With r2SCAN+rVV10, we obtain for NaHgAlCl6 in No. 5 an exfoliation energy without relaxing the layer of 11.0 meV/Å², a layer spacing in the crystal of 6.90 Å and a shortest contact between layers of 3.55 Å.

With DD-RSH-CAM, we obtain for the point defect Mg_{Y} in YAG (Y3Al5O12) in No. 230 a zero phonon line (electron capture at charge 0) of 5.65 eV, a relaxation energy (electron capture at charge 0) of 1.57 eV, a mean phonon energy (electron capture at charge 0) of 68 meV, a lower bound on the Huang Rhys factor (electron capture at charge 0) of 23.2, a classical barrier to nonradiative capture (electron capture at charge 0) of 2.64 eV and an emission peak if radiative (electron capture at charge 0) of 4.07 eV.

With r2SCAN with HSE06 band edges, we obtain for the point defect C_{Sb} in Ca3SbBO3 in No. 194 an emission width at 300 K (electron capture at charge 0) of 0.47 eV.

With HSE, we obtain for the (Mn_{Ga}–Ge_{Ga}) defect complex in GaN a binding energy (positive if they attract) (Ge_Ga(+1) + Mn_Ga(+1) → Ge_Ga–Mn_Ga(+2)) of -0.31 eV, a binding energy (positive if they attract) (Ge_Ga(+1) + Mn_Ga(0) → Ge_Ga–Mn_Ga(+1)) of 0.11 eV and a binding energy (positive if they attract) (Ge_Ga(+1) + Mn_Ga(-1) → Ge_Ga–Mn_Ga(0)) of 0.53 eV.

Calculations on a La2Mn2O3Se2(103) slab in No. 139 (top layer Se, then O, from the bulk band edges) with HSE yield an ionization energy of 4.78 eV.

With r²SCAN, we obtain for a Zr(AsO4)F(001) slab in No. 12 (top layer O, then As, from the bulk band edges) an electron affinity of 5.18 eV.

With r²SCAN, we obtain for a Zr8Co2N(001) slab in No. 12 (top layer Zr, then Zr and Co) an outer atoms move out from slab middle (Zr) of -0.14 Å.

With r2SCAN with HSE06 band edges, we obtain for the point defect Ni_{Ti} in Ruddlesden-Popper Ca3Ti2O7 a unpaired electrons (charge +3) of 3, a unpaired electrons (charge +2) of 0.00, a unpaired electrons (charge 0) of 0.00, a unpaired electrons (charge -1) of 1 and a unpaired electrons (charge -2) of 2.

With HSE, we obtain for the (Pt_{Si}–B_{Si}) defect complex in Si a net spin moment (charge +1) of 0 μB, a net spin moment (charge 0) of 1 μB and a net spin moment (charge -1) of 0 μB.

With r2SCAN+rVV10, we obtain for the (170) surface of BaSrZn3 in Cmcm (ending in Zn over BaZn) a surface energy of 0.68 J/m2.

Calculations on N/O site exchange in Mn5ON4 in No. 71 (charge: 0) with r²SCAN yield an energy to exchange two nearby atoms of -0.05 eV.

With r²SCAN, we obtain for a perovskite SmNiO3(010) slab in No. 62 (top layer a half layer of O, then Ni) a work function of 5.44 eV.

With r2SCAN+rVV10 with HSE06 band edges, we obtain for the point defect v_{Ca} in Ba2CaAl2P4 in No. 12 (remark: further charges may be stable) a transition level above valence band (+2/0) of 0.44 eV, a transition level below conduction band (+2/0) of 0.57 eV, a transition level above valence band (0/-2) of 0.67 eV and a transition level below conduction band (0/-2) of 0.35 eV.

With r²SCAN, we obtain for a beta-BiF3(011) slab (top layer F, then Bi) a filled surface states above valence top of 0.12 eV and a tensile surface stress averaged over directions of 0.5 N/m.

Calculations on monoclinic PdSe2 with r²SCAN yield a volume of 21.0 Å³/atom. Measurements on PdSe2 (Pbca) find a volume of 21.20 Å³/atom (diffraction).

Calculations on AgSbSCl2 in No. 63 with r2SCAN+rVV10 yield an exfoliation energy without relaxing the layer of 57.0 meV/Å², a layer spacing in the crystal of 6.96 Å and a shortest contact between layers of 3.25 Å.